- Zn$_2$Cd$_4$S$_3$Te$_3$ (space group P3m1, no. 156): HSE mean atomic volume 28 A^3/atom
- GaAlSSe$_2$ (space group Cm, no. 8), Cm order with 57% unlike pairs: PET-OMAD-S (machine-learned potential) mean atomic volume 24 A^3/atom
- PbSi3CGe3 (space group P3m1): PET-OMAD-S (machine-learned potential) mean atomic volume 20 A^3/atom
- VAu (space group P4/mmm), +3% uniaxial strain along [001]: GGA-PBEsol mean atomic volume 15 A^3/atom
- NaNdO2 (space group R-3m): MACE-MPA-0 (machine-learned potential) mean atomic volume 16 A^3/atom
- SrMgSn2Se4 (space group Cmmm), +3% biaxial strain in the (100) plane: LDA mean atomic volume 26 A^3/atom
- C$_6$H$_8$N$_2$O$_2$ (space group P2$_1$/c, no. 14), +2% biaxial strain in the (010) plane: r2SCAN+D3(BJ) mean atomic volume 9 A^3/atom; vs experiment: unstrained C6H8N2O2 (P21/c): volume 9.13 Å³/atom (100 K, diffraction)
- TaNb2AsO10 (space group Cm), at 8 GPa: GGA-PBEsol mean atomic volume 12 A^3/atom
- Pd$_3$Fe$_2$Mn$_2$ (space group Imm2, no. 44): MACE-MPA-0 (machine-learned potential) mean atomic volume 14 A^3/atom
- Co4Cu5Ni (space group P2/m): GGA-PBEsol mean atomic volume 11 A^3/atom
- NdCuSn3 (space group I4mm): GGA-PBEsol (remark: not the ground state) mean atomic volume 24 A^3/atom
- MgMoN2 (space group P63/mmc): r²SCAN mean atomic volume 10 A^3/atom; vs experiment: volume 9.68 Å³/atom (298 K, diffraction)